Q: What does r2SCAN+rVV10 give for orthorhombic CdSr2GeO5 (No. 25) (fixed Ba2CdGeO5 cell)?
A: The calculated bandgap energy is 0.0 eV.

Q: What does PBE+D3(BJ) give for trigonal SnHfS4 (No. 164) (+1.6% (0001) biaxial strain)?
A: The calculated bandgap energy is 0.9 eV.

Q: What does DFT (LDA) give for trigonal InCuAg2 (No. 156) (under 6 GPa)?
A: The calculated bandgap energy is 0.0 eV.

Q: What does HSE06@PBE give for orthorhombic HgCdPCl (No. 25) (+2.4% (010) biaxial strain)?
A: The calculated bandgap energy is 1.7 eV.

Task: estimate the DFT-HSE06 result for Rb4TiPtH12 (P-3m1).
Answer: calculated bandgap energy 2.7 eV

Q: What does DFT-HSE06 give for rhombohedral SrCa2P2O8 (No. 166)?
A: The calculated bandgap energy is 7.5 eV.

Task: estimate the DFT-PBE result for orthorhombic SnZrBa2O6 (No. 65) (fixed Pb2ZrSnO6 cell).
Answer: calculated bandgap energy 3.4 eV
Experimentally, unstrained BaZr0.5Sn0.5O3 (alloy, Pm-3m) has a band gap of 4.2 eV (UV-vis diffuse reflectance at room temperature).

Task: estimate the GLLB-SC result for rhombohedral Sb2STe2 (No. 160) (+2.25% (0001) biaxial strain).
Answer: calculated bandgap energy 0.5 eV

Task: estimate the DFT-HSE06 result for tetragonal VZrCN (No. 123) (remark: doubtful).
Answer: calculated bandgap energy 0.0 eV

Q: What does HSE03 give for rhombohedral Ga5P2As3 (No. 160)?
A: The calculated bandgap energy is 1.6 eV.
Experimentally, GaAs0.6P0.4 (alloy, F-43m) has a band gap of 1.91 eV (300 K).

Task: estimate the DFT-PBE result for monoclinic HgCd3S3Se (No. 6) (uniaxial strain ∥ [001]: +3%).
Answer: calculated bandgap energy 0.4 eV

Task: estimate the DFT-r2SCAN result for monoclinic Nb2Hf2CN3 (No. 6) (+1.5% equibiaxial strain in (001), other strain components zero).
Answer: calculated bandgap energy 0.0 eV

Q: What does DFT (LDA) give for CdSn3O4 (P4mm) (on the lattice of MgSn3O4)?
A: The calculated bandgap energy is 0.2 eV.

Task: estimate the optB88-vdW result for rhombohedral Ge3SiO8 (No. 148) (-2.4% (0001) biaxial strain).
Answer: calculated bandgap energy 2.0 eV

Q: What does PBE0@PBE give for trigonal In4Se3S (No. 156) (-1% (0001) biaxial strain)?
A: The calculated bandgap energy is 1.9 eV.

Task: estimate the DFT (LDA) result for orthorhombic Al8Cu3Pt (No. 21) (+0.75% (001) biaxial strain).
Answer: calculated bandgap energy 0.0 eV

Q: What does DFT-PBE give for PbGe2SiO8 (Cmmm) (on the lattice of SnGe2SiO8)?
A: The calculated bandgap energy is 1.3 eV.

Task: estimate the HSEsol result for HfTiSi2O8 (I-4m2) (+2.4% biaxial strain in the (001) plane).
Answer: calculated bandgap energy 3.9 eV

Task: estimate the DFT-PBE result for rhombohedral TaBiBa2O6 (No. 148) (+2.4% (10-10) biaxial strain) (remark: doubtful: the cells may differ in a second way, such as a distortion that only some of them made, so their differences needn't come from the stated change).
Answer: calculated bandgap energy 2.4 eV
When TaBiBa2O6 (R-3) is measured, the band gap is 3.2 eV (film, 40 nm, optical absorption).

Q: What does GW (G0W0@PBE) give for zinc-blende gallium phosphide (No. 216)?
A: The calculated bandgap energy is 2.1 eV.
When it is measured, the band gap is 2.3 eV (zincblende, 300 K).

Q: What does DFT (LDA) give for rhombohedral Ni2PtMn (No. 166) (remark: not the ground state)?
A: The calculated bandgap energy is 0.0 eV.

Q: What does HSE06@PBE give for a sheet of GaS?
A: The calculated bandgap energy is 3.3 eV.

Q: What does r2SCAN+D3(BJ) give for orthorhombic AuHO (No. 39)?
A: The calculated bandgap energy is 0.5 eV.

Q: What does r2SCAN+SOC give for Hf2Ti5IrSi8 (Pm) (+2.4% biaxial strain in the (010) plane)?
A: The calculated bandgap energy is 0.0 eV.